DFT results

RPBE+D3(BJ) run on (110)-oriented ZnTe surface, t_film = 8.7 Å finished: electron affinity (EA) = 3.31 eV [measured: ZnTe (F-43m): electron affinity = 3.53 eV]